Simulation summary

crystal & space group & system & functional & remark & result & experiment \\
\hline
Na$_{2}$BSO$_{4}$F$_{3}$ & No. 2 & - & PBEsol & - & unit-cell parameter a 6.629 Å; cell parameter along the b axis 6.635 Å; lattice parameter c 6.661 Å & a = 6.603, b = 6.633, c = 6.635 Å (powder X-ray diffraction, on the paper's own axes) \\
Y6Pd4MgGa & I4/mmm & - & SevenNet-l3i5 (machine-learned potential) & - & atomic volume 22.8 Å3/atom & - \\
1T-SiTe2 & P-3m1 & Mn substituting for Si, 1 in 9 & LDA & doubtful & density of electronic states g(E) within roughly 0.4 eV on either side of the Fermi level 0.404 states/eV per atom; cell spin magnetic moment 2.443 μB & - \\
BaIn & Cmcm & (001) surface, 8.2 Å film & r2SCAN & - & average distance from each atom to its closest neighbor 3.295 Å; height difference between the highest and lowest nuclei in the film 6.021 Å; shortest nearest-neighbor distance 2.954 Å & - \\
In$_{3}$Ga$_{2}$As$_{2}$Sb$_{3}$ & No. 119 & - & r2SCAN & - & formation energy -0.26 eV per atom & - \\
Sc$_{3}$BiTe$_{2}$ & No. 139 & (110) surface, 5.8 Å film & TM & - & density of electronic states g(E) within roughly 0.2 eV on either side of the Fermi level 0.794 states/eV per atom & - \\
HfTiPt2Se8 & - & Nb substituting for Pt (site 1 of 2) in a sheet, 1 in 4 & PBEsol & - & unit-cell parameter a 6.137 Å; cell parameter along the b axis 7.080 Å; z$_{max}$ − z$_{min}$ of the atomic positions 3.411 Å; average bond length at the dopant site (6 nearest neighbors) 2.609 Å; relative change in area per atom 0.136 % & - \\
CaIrSn & - & thin film exposing the (100) face, about 11 Å thick (on the ordered crystal's own axes) & WC & - & workfunction 3.41 eV & - \\
In3AlAs4 & I-42m & - & HSE06 & - & theoretical largest energy gap near the Fermi level 1.050 eV; theoretical occupied-unoccupied gap 1.050 eV & - \\
YSc$_{2}$S$_{3}$ & No. 164 & - & LDA & doubtful: it includes the strain energy of another functional's geometry & formation energy -2.23 eV per atom & - \\
Co$_{3}$Ni$_{2}$ & No. 166 & (0001) surface, 10.0 Å film & PBEsol & - & net magnetic moment μ 1.26 μB per atom & - \\
Ti$_{6}$Ga$_{2}$N & No. 123 & neutral Ga-site vacancy, 36-atom cell, from the pure elements & PBEsol & - & ΔE$_{f}$ 3.51 eV & - \\